Task: estimate the r²SCAN result for rhodium osmium telluride (RhOs3Te8) [No. 148].
Answer: magnetization M 0.00 μB per atom

Task: estimate the r2SCAN+rVV10 result for LiCuZn4In2Te8 [No. 111].
Answer: magnetization M 0.00 μB per atom

Task: estimate the r2SCAN+U+rVV10 result for VF2 (vanadium(II) fluoride) [No. 164].
Answer: magnetization M 0.00 μB per atom

Q: What does r²SCAN give for potassium strontium copper oxide (K2SrCu4O8) [No. 71]?
A: The magnetization M is 0.00 μB per atom.

Task: estimate the HSE result for FeGaO3 (gallium ferrite) [No. 148].
Answer: magnetization M 0.00 μB per atom
Experiment gives FeGaO3 (orthorhombic Pc2_1n, Pna21) a saturation moment per atom of 0.09 μB (ceramic, 5 K, vibrating sample magnetometry).

Task: estimate the r²SCAN result for sodium gadolinium oxide (NaGdO2) [No. 141].
Answer: magnetization M 0.00 μB per atom

Task: estimate the r2SCAN+U result for Ba2Sr2Ni8V8O31F [No. 1] (remark: the magnetic order is undecided).
Answer: magnetization M 0.06 μB per atom

Task: estimate the r2SCAN+rVV10 result for SrCrO4 (strontium chromate) [No. 230].
Answer: magnetization M 0.00 μB per atom

Q: What does r²SCAN give for 2-manganese tetraphosphide?
A: The magnetization M is 0.00 μB per atom.

Task: estimate the r²SCAN result for Rb5Mn2O8(O2)2 [No. 2].
Answer: magnetization M 0.16 μB per atom

Q: What does r2SCAN+rVV10 give for praseodymium aluminum nitride (Pr3AlN) [No. 221] (remark: 4f moments left out)?
A: The magnetization M is 0.00 μB per atom.

Task: estimate the r²SCAN result for silver scandium tin telluride (Ag4ScSn3Te8) [No. 166].
Answer: magnetization M 0.00 μB per atom

Task: estimate the r²SCAN result for Rh2Ir2Cu intermetallic [No. 164].
Answer: magnetization M 0.00 μB per atom

Task: estimate the r²SCAN result for cesium magnesium iodide (Cs4MgI6) [No. 167].
Answer: magnetization M 0.00 μB per atom

Q: What does r2SCAN+rVV10 give for ordered Ba0.75Sr0.25TiO3 [No. 107]?
A: The magnetization M is 0.00 μB per atom.

Task: estimate the r²SCAN result for ZnHfTa2O8 [C2/c].
Answer: magnetization M 0.00 μB per atom